Calculated properties

lithium indium oxide [No. 129] by PBE+D3(BJ) -> bulk elastic modulus 111 GPa
NbMoN2 [P3m1] by PET-OMat-S (machine-learned potential) -> bulk elastic modulus 238 GPa
MgO [P42/mnm] by r2SCAN meta-GGA -> bulk elastic modulus 117 GPa; vs lab value: MgO (Fm-3m): bulk modulus = 160.3 GPa (ground-state structure, not zinc-blende)
zinc blende ZnSe by PBE+U -> bulk elastic modulus 57 GPa; vs lab value: bulk modulus = 59.5 GPa
ordered Ge0.75Si0.25 [No. 115] by SevenNet-0 (machine-learned potential) -> bulk elastic modulus 59 GPa
diindium pentatelluride [No. 87] by DFT (PBEsol) -> bulk elastic modulus 20 GPa
PbHg2ZnTe4 [No. 25] by SevenNet-0 (machine-learned potential) -> bulk elastic modulus 32 GPa
L12 TiZn3 [No. 221], using the TiPd3 cell parameters by SevenNet-l3i5 (machine-learned potential) -> bulk elastic modulus 99 GPa
ordered Sc0.5Ga0.5N [No. 123], using the ScInN2 cell parameters by DFT-LDA -> bulk elastic modulus 117 GPa
MgCu2HfO4 [No. 187] by PET-OMat-S (machine-learned potential) -> bulk elastic modulus 132 GPa
NaLaHf2O6 [No. 65] by DFT (PBE) -> bulk elastic modulus 150 GPa
tungsten mononitride [No. 194] by PET-OMat-S (machine-learned potential) -> bulk elastic modulus 382 GPa; vs lab value: WN (P-6m2): bulk modulus = 383 GPa